Computed values

YLaO3(11-20) [P3m1], film thickness 5.7 Å
functional: DFT (PBE)
surface energy per unit area: 1.12 J/m²

SnGeO4 [Cmmm], point defect Al_Ge, 1 in every 4 substituted
functional: PBEsol+D3(BJ)-ATM
remark: doubtful
total spin magnetic moment of the cell: 0.086 Bohr magnetons
maximum atom-resolved spin moment: 0.010 Bohr magnetons

Hf8C5 [R-3m], point defect Zr_Hf (3-fold site), 1 in every 16 substituted
functional: DFT (PBEsol)
N(E) within ~0.4 eV of EF: 0.405 states/eV per atom

NbVO4(100) [Imm2], film thickness 3.9 Å
functional: DFT (PBEsol)
remark: doubtful
vacuum work function: 3.99 eV

MoWC(11-20) [P3m1], film thickness 7.6 Å
functional: DFT (PBEsol)
surface energy per unit area: 3.51 J/m²

Ni [Fm-3m], Zn substituting for Ni, 1 in 27
functional: WC
N(E) within ~0.4 eV of EF: 1.434 states/eV per atom
spin polarization near EF: -66.90 %
maximum atom-resolved spin moment: 0.702 Bohr magnetons

Hg5SSe4 [R3m], (11-20) surface, 8.6 Å film
functional: r2SCAN meta-GGA
computed min. direct gap: 0.836 eV

wurtzite CdSe(11-20), film thickness 6.5 Å
functional: DFT (PBEsol)
average nearest-neighbor distance: 2.581 angstrom
height difference between the highest and lowest nuclei in the film: 4.616 angstrom
shortest interatomic distance: 2.557 angstrom

Mg4SO3 [Pm-3m]
functional: PBE+D3(BJ)
remark: doubtful: the cell and its end members may not have kept one structure
formation energy referenced to the Fm-3m phases of MgO and MgS: 330.7 meV atom⁻¹

MoNbS4 [P-6m2]
functional: DFT (PBE)
N(E) within ~0.4 eV of EF: 0.364 states/eV per atom

Hf2ZrSnO8 [Pm]
functional: HSE06@PBE
computed VBM–CBM gap: 4.18 eV

Hf3TiO8 [I-42m]
functional: MS2
remark: doubtful: it includes the strain energy of another functional's geometry
formation enthalpy: -3.56 eV/atom

CuAl2 [Pmmm], point defect Cu_Al^× (next to 8 Al and 4 Cu), supercell of 36 atoms, under aluminum-rich conditions
functional: DFT (PBEsol)
defect formation energy: -0.02 eV

hexagonal Na3Bi [P63/mmc], (0001) surface, 19.3 Å film
functional: HSE06 hybrid DFT
computed VBM–CBM gap: 0.40 eV
lab value: Na3Bi (6-layer polytype, P63/mmc): band gap 0.07 eV (film, 4 layers, 4.5 K, scanning tunnelling spectroscopy)

ZrSe3 [P21/m]
functional: PBE+D3(BJ)
a: 5.348 angstrom
lattice parameter b: 3.720 angstrom
unit-cell parameter c: 9.339 angstrom
crystallographic density Dx: 5.912 g cm⁻³
average nearest-neighbor distance: 2.563 angstrom
cell angle beta (conventional cell): 97.19 degrees
lab value: a = 5.411, b = 3.749, c = 9.44 Å (on the paper's own axes)

Ti2CN [Cmmm]
functional: r2SCAN meta-GGA
N(E) within ~0.4 eV of EF: 0.294 states/eV per atom